V5Au [P2/m] by r2SCAN meta-GGA -> V/N 13.8 Å³/atom
Ag3ZnIn8 [Pm-3m] by r2SCAN meta-GGA -> V/N 23.7 Å³/atom
CeCoSb2 [P4/nmm] by DFT (PBEsol) -> V/N 21.8 Å³/atom
RbNa2SbO4 [I-42m] by HSE06 hybrid DFT -> V/N 17.3 Å³/atom
α-quartz GeO2 [P3121] by OFR2 -> V/N 13.2 Å³/atom; vs expt.: volume = 13.53 Å³/atom (diffraction)
La2YGa6 [R-3m] by SevenNet-0 (machine-learned potential) -> V/N 23.1 Å³/atom
Fe5Co [P2/m] by HSE06 hybrid DFT -> V/N 12.2 Å³/atom
LuAlF6 [Fm-3m] by PBEsol+D3(BJ) -> V/N 15.2 Å³/atom
monoclinic Cu2GeS3 by r2SCAN meta-GGA -> V/N 18.3 Å³/atom
Ag2TiTe3 [Cmc21] by r2SCAN meta-GGA -> V/N 31.5 Å³/atom
Sc4Cu5Ag [Amm2] by HSE06 hybrid DFT -> V/N 16.8 Å³/atom
BaNiZnGe2 [F222] by GAM -> V/N 21.4 Å³/atom
BiPO4 [Cmcm] by r2SCAN meta-GGA -> V/N 13.4 Å³/atom; vs expt.: BiPO4 (P21/m): volume = 13.44 Å³/atom (diffraction)
Zr6VGa2 [P-62m] by DFT (PBEsol) -> V/N 19.8 Å³/atom
Hf6CuTe2 [P-62m] by MACE-MPA-0 (machine-learned potential) -> V/N 20.8 Å³/atom
MgZnGa [P-6m2] by r²SCAN+D3(BJ) -> V/N 16.9 Å³/atom